EuPtGe3 (I4mm): calculated and measured properties

Lattice constant c. Measurements give 10.062 Å (293 K, Guinier powder XRD) and 10.115 Å (powder X-ray diffraction). Calculations give 9.951 Å with PBEsol.

Net moment. In the lab it is 1.3 μB (saturation moment per atom, BaNiSn3-type tetragonal, single crystal, in a saturating field, 1.85 K, magnetisation). Calculations give 1.36 μB/atom with LDA (VWN), 0 μB/atom with r2SCAN, 1.348 μB/atom with optPBE-vdW, 1.385 μB/atom with HSE06, 1.352 μB/atom with TASK, 0 μB/atom with PBE, 1.335 μB/atom with PBEsol+SOC and 1.347 μB/atom with PBEsol.

Lattice constant a. Experiment gives 4.463 Å (293 K, Guinier powder XRD) and 4.475 Å (BaNiSn3-type tetragonal, powder XRD). Calculations give 4.439 Å with PBEsol.

Volume. Measurements give 20.05 Å³/atom (293 K, diffraction). Calculations give 20.55 Å³/atom with PET-OMat-S (machine-learned potential), 19.6 Å³/atom with PBEsol, 20.6 Å³/atom with PBE, 20.73 Å³/atom with SevenNet-l3i5 (machine-learned potential), 20.1 Å³/atom with r2SCAN and 20.71 Å³/atom with MACE-MPA-0 (machine-learned potential).